Computed values

TaCo2Al5 in I4/mmm (P = 6 GPa) was studied in WC, where its computed band gap equals 0.0 eV.
Within PBEsol, YAgSeTe in R-3m is found to have a mean electron mass of 0.57 m_e.
In3NP2 in P3m1 (biaxially strained by +1.6% in the (0001) plane) was studied in PBEsol, where its energy relative to the unstrained cell equals 4.365 meV/atom and its mean in-plane stress, positive in tension equals 2.090 GPa.
Within r2SCAN+D3(BJ), carbon disulfide (CS2) in Cmce (biaxially strained by -0.8% in the (001) plane) is found to have a computed smallest direct gap of 3.261 eV.
Within HSE06, La4Al2O in I4/mmm is found to have a volume of 29 Å³/atom.
Within PBEsol0, CuAlSe2 in R3m (remark: doubtful: it includes the strain energy of another functional's geometry) is found to have an energy relative to the I-42d order of 107.4 meV/atom.
C2N2S in Cmce was studied in r2SCAN+D3(BJ), where its computed smallest direct gap equals 4.084 eV.
MoPt4S6Se4 in P3m1 was studied in OFR2 (remark: doubtful: it includes the strain energy of another functional's geometry), where its energy of formation equals -0.5 eV/atom.
Within MACE-MPA-0 (machine-learned potential), CoPdFe in Imm2 is found to have a bulk modulus of 158 GPa.
CaLiGa3 in I-4m2 (in the unit cell of CaZnGa3) was studied in LDA, where its density of states within about 0.2 eV of the Fermi level equals 0.346 states/eV per atom.
Li12As2BiP in Imm2 (-3.6% uniaxial strain along [010], other dimensions held) was studied in LDA, where its computed band gap equals 0.3 eV.
Experiment gives Cu2O (Pn-3m) a band gap of 2.16 eV. Within PBEsol+D3, cuprous oxide (Cu2O) in Pn-3m is found to have a computed band gap of 0.5 eV.
NbGe7C8 in P3m1 was studied in r2SCAN, where its volume equals 12 Å³/atom.
Within r2SCAN, Nb2TaAl in P4/mmm is found to have an elastic constant C13 of 120.4 GPa, an elastic constant C33 of 273.3 GPa, an elastic constant C44 of 66.71 GPa, a Poisson's ratio (Hill average) of 0.325, a longitudinal speed of sound in a polycrystal of 5.316 km/s and a transverse speed of sound in a polycrystal of 2.705 km/s.
Within HSE06, MgCd6S7 in R3m is found to have a lattice constant a of 4.147 Å, a lattice constant c of 70.83 Å, a density of 4.360 g/cm³ and a mean distance to the nearest neighbour of 2.526 Å.
As measured, NpIr2 (Fd-3m) has a volume of 17.46 Å³/atom (diffraction). Within PBEsol, C15 NpIr2 is found to have a volume of 17 Å³/atom.
Within HSEsol, Pt6CuSb in P4/mmm (P4/mmm order with 67% unlike pairs) (remark: doubtful) is found to have a density of states within about 0.4 eV of the Fermi level of 0.550 states/eV per atom.
CH5NO2 in Pc (P = 4 GPa) was studied in DD-RSH-CAM, where its computed smallest direct gap equals 9.190 eV.
Within r2SCAN+rVV10, SnPt3S8 in C2/m (biaxially strained by -2.4% in the (100) plane) is found to have an energy relative to the unstrained cell of 15.07 meV/atom and a mean in-plane stress, positive in tension of -5.054 GPa.
CoNi3Au3In3 in P3m1 was studied in vdW-DF-C09, where its density of states within about 0.2 eV of the Fermi level equals 0.738 states/eV per atom, its spin polarisation near the Fermi level equals -17.30 % and its largest spin moment on one atom equals 0.599 μB.
NiMn2TiO6 in R3 was studied in OFR2, where its largest spin moment on one atom equals 4.043 μB.
AlAuB4 in P6/mmm (P = 12 GPa) was studied in PBEsol, where its density of states within about 0.2 eV of the Fermi level equals 0.124 states/eV per atom.
When unstrained MgSiO3 (R-3) is measured, the volume is 8.75 Å³/atom (diffraction). Within PET-OMAD-S+D3(BJ) (machine-learned potential), akimotoite (magnesium metasilicate) (biaxially strained by -1.5% in the (11-20) plane) is found to have a volume of 8 Å³/atom.
Within PET-OMat-S (machine-learned potential), HfMo3C2N2 in C2/m is found to have an energy of formation of -0.5 eV/atom.
As measured, unstrained BaNiO3 (P63/mmc) has a volume of 13.20 Å³/atom (diffraction). Within MACE-MPA-0 (machine-learned potential), 2H-barium nickelate in P6_3/mmc (biaxially strained by -1% in the (0001) plane) is found to have a volume of 13 Å³/atom.
Within HSE06+D3, carbon dioxide (CO2) in P4_2/mnm (P = 6 GPa) is found to have a change in volume of -26.43 %.
Cs2MgPbP2 in P-4m2 was studied in rSCAN (remark: doubtful: it includes the strain energy of another functional's geometry), where its energy of formation equals -0.4 eV/atom.
Ag4SeF2 in P2/m was studied in SevenNet-l3i5 (machine-learned potential), where its energy of formation equals -0.6 eV/atom.
C24H16S2 in P21/c (at 0.5 GPa) was studied in r2SCAN+D3(BJ), where its hole mass (harmonic mean over directions) equals 2.220 m_e.
Within r2SCAN, ordered InTe0.5S0.5 in Ima2 is found to have a lattice constant a of 6.850 Å, a lattice constant b of 8.376 Å, a lattice constant c of 8.321 Å, a density of 5.416 g/cm³, a mean distance to the nearest neighbour of 2.811 Å and a shortest distance from In to its first shell of neighbours of 2.497 Å.
Within PBEsol, Sc4Bi2PSe in P4/mmm is found to have an energy of formation of -1.1 eV/atom.
ScAgLi2 in Fm-3m was studied in SevenNet-l3i5 (machine-learned potential), where its energy of formation equals 0.0 eV/atom.